DFT results

- SrHgF4 (space group I41/amd): r²SCAN enthalpy of formation -2.92 eV atom⁻¹
- Nd(OH)₃·H₂O (space group Pnma, orthorhombic): PBEsol enthalpy of formation -1.69 eV atom⁻¹
- V₃Os₅Si (space group R-3, rhombohedral): r²SCAN density ρ 15.57 g/cm^3, formation energy with respect to competing phases 20 meV per atom, cohesive energy per atom 6.91 eV atom⁻¹, electronic DOS g(EF) 0.56 per eV per atom
- Pa₂Au (space group R-3m, rhombohedral): PBE enthalpy of formation -0.09 eV atom⁻¹
- α-MnSe (space group Fm-3m): r²SCAN atomic volume 19.9 Å3/atom; vs experiment: volume = 20.66 Å³/atom (diffraction)
- K₂LiAl₃F₁₂ (space group R-3m, rhombohedral): r²SCAN atomic volume 13.0 Å3/atom
- Sm₃AgC (space group Pm-3m, cubic): PBEsol Hubbard-I f-to-conduction-band excitation energy 4.7 eV
- ZnNiMnO₄ (space group Imma, orthorhombic): r²SCAN max. atomic moment 2.49 μB, volume magnetization μ0M 0.17 T, magnetic energy difference ΔE = E_other − EFM (lowest-energy other order) -55 meV per magnetic atom; vs experiment: ZnNiMnO4 (spinel, Fd-3m): saturation moment per atom = 0.124 μB
- CsKHfO₃ (space group Cmcm, orthorhombic): r²SCAN net magnetization 0.00 μB/atom
- Cs2LiIr(CN)6 (space group Fm-3m), gap: HSE06, wavelength: 589, thickness: 500: r²SCAN+rVV10 theoretical Kane parameter Ep for the transition across the lowest direct bandgap 2.07 eV
- LiAcTeF₂ (space group R3m, rhombohedral): HSE06 atomic volume 20.2 Å3/atom
- InTaS₂ (space group P-6m2, hexagonal): r²SCAN+rVV10 density ρ 7.28 g/cm^3, formation energy with respect to competing phases -41 meV per atom, electronic DOS g(EF) 0.33 per eV per atom